HSE06 hybrid DFT gives 1T-HfSe2 (space group P-3m1) a calculated bandgap of 1.16 eV. When it is measured, the band gap is 1.1 eV.
rev-vdW-DF2 gives Pb2SSe (space group P4/nmm) (initial space group P4/nmm) a calculated bandgap of 0.33 eV. Experimentally, PbS0.5Se0.5 (alloy, Fm-3m) has a band gap of 0.33 eV (300 K).
r²SCAN+rVV10 predicts that WMoS3Te (space group P3m1) has a calculated bandgap of 0.27 eV.
HSE06 hybrid DFT gives the magnesium titanium oxide MgTiO3 (space group P4mm) (at p = 10 GPa) a calculated bandgap of 4.41 eV. Measurements on MgTiO3 (geikielite, R-3) at ambient pressure find a band gap of 3.7 eV.
HSE06@PBE gives beta-Ge3N4 (space group P63/m) (started as P63) a calculated bandgap of 3.60 eV.
GW (G0W0@LDA) gives MgGeO3 (space group P4mm) a calculated bandgap of 3.56 eV. In the lab, MgGeO3 (Pbca) shows an optical gap of 5.68 eV (polycrystal, 295 K, diffuse reflectance).
AM05 gives Co6ZrGe3Si3 (space group P-6m2) (+1.6% strain along [1-100], no Poisson relaxation) a calculated bandgap of 0.00 eV.
r2SCAN meta-GGA predicts that the tin molybdenum selenide SnMoSe4 (space group P3m1) has a calculated bandgap of 0.00 eV.